First-principles data

According to optPBE-vdW, AlWMo2 in P4/mmm has a volume per atom of 15.8 Å³/atom. According to MEAM (force field), Al3Pt2 in P-3m1 (+2.4% uniaxial strain along [0001], other dimensions held) (remark: without LO-TO splitting) has a highest phonon wavenumber at q = 0 (without LO–TO splitting) of 403 cm-1. According to OFR2, Hf3S5Te in P3m1 (+4.5% shear strain between [11-20] and [0001]) has a DOS within ~0.2 eV of E_F of 0.199 states/eV per atom. According to DFT (r2SCAN), Lu3Rh2Pt in P4/mmm has a density of 13.53 g/cm^3, a mean nearest-neighbor separation of 2.904 angstrom, a lattice parameter a of 3.353 angstrom, a c of 10.10 angstrom and a mean Lu-site bond distance (CN = 8) of 2.908 angstrom. According to DFT (r2SCAN), H4MnAs3NS6 in R3 (+1.5% biaxial strain in the (0001) plane) has a calculated band gap of 1.99 eV. In the lab, unstrained H4MnAs3NS6 (R3) shows a band gap of 2.08 eV (optical absorption edge). At the PET-OMat-S (machine-learned potential) level, VZr4B3N2 in R-3m shows a volume per atom of 12.6 Å³/atom. According to DFT (PBEsol), ordered AgIn0.5Ga0.5S2 in I-42m has a heat of formation of -0.46 eV/atom. According to SCAN+rVV10, InPt2 in Fm-3m (at 15 GPa) has a volume per atom of 17.4 Å³/atom. At the PET-OMat-S (machine-learned potential) level, NiWO4 in P2/c (at 4 GPa) shows a volume per atom of 10.9 Å³/atom. When NiWO4 (P2/c) at ambient pressure is measured, the volume is 10.65 Å³/atom (diffraction). According to revTPSS, GaIn2P2As in I4mm has a DOS within ~0.2 eV of E_F of 0.514 states/eV per atom. According to DFT (r2SCAN), Al7P2AsSb4 in R3m has a volume per atom of 25.8 Å³/atom. At the evGW0@PBEsol level, HfAg2Rb2O4 in C222 shows a calculated band gap of 2.37 eV. At the DFT (PBEsol) level, SnNi5 in P-62m shows a DOS within ~0.2 eV of E_F of 1.399 states/eV per atom, a degree of spin polarisation around E_F of -14.36 %, a Voigt–Reuss–Hill shear modulus of 70.82 GPa, a modulus of elasticity (Hill average) of 190.2 GPa, an elastic constant C11 of 298.6 GPa and an elastic constant C12 of 167.3 GPa. At the DFT (PBEsol) level, NbVTiN3 in P3m1 (on the lattice of TiVCrN3) shows a calculated band gap of 0.00 eV. At the DFT (r2SCAN) level, Zr5Cu2Al in I4/mmm shows a lattice parameter a of 4.331 angstrom, a c of 16.25 angstrom, a density of 6.648 g/cm^3 and a mean nearest-neighbor separation of 2.891 angstrom. According to r2SCAN+rVV10, ZrSnSe4 in P2/m (on the lattice of ZrPtSe4) has a DOS within ~0.2 eV of E_F of 0.078 states/eV per atom. At the r2SCAN+rVV10 level, TiWTe4 in Cmm2 shows a DOS within ~0.2 eV of E_F of 0.522 states/eV per atom. According to hybrid DFT (HSE06), rock-salt neptunium mononitride has a DOS within ~0.2 eV of E_F of 0.456 states/eV per atom, a degree of spin polarisation around E_F of 47.14 % and a maximum local spin moment of 3.021 μB. As measured, it has an ordered moment of 1.4 μB (for Np). At the DFT (r2SCAN) level, BeCd3S2Te2 in Pmm2 shows a calculated E_g (direct) of 1.060 eV. According to evGW0@r2SCAN, In2CdSiO6 in R3 (+4.5% uniaxial strain along [0001]) has a calculated band gap of 2.76 eV. At the rMS-RPBEl level, ScSn2N3 in P-3m1 shows a calculated band gap of 0.00 eV. According to PET-OMat-S (machine-learned potential), ilmenite-type LiNbO3 in R-3 (+0.75% uniaxial strain along [1-100]) has a strain-induced change in total energy of 0.243 meV per atom and a uniaxial stress (+ tensile, − compressive) of 0.921 GPa. At the GAM level, PbZn4SSe4 in I-4m2 shows a directional harmonic mean hole mass ⟨1/m_h*⟩⁻¹ of 1.123 mₑ. According to DFT (PBEsol), SnZnAsP in I2_12_12_1 (+3.6% uniaxial strain along [100]) has a volume per atom of 23.9 Å³/atom.